According to r2SCAN+D3(BJ), monoclinic HfTaNb₂S₈ (C2/m, No. 12) ((100) biaxial strain, ε = +1%) has a volume of 20.3 Å³ per atom.
At the rVV10 level, monoclinic C₃₀H₁₈ (C2/c, No. 15) (external pressure of 6 GPa) shows a volume of 8.2 Å³ per atom. As measured, C30H18 (C2/c) at ambient pressure has a volume of 10.65 Å³/atom (296 K, diffraction).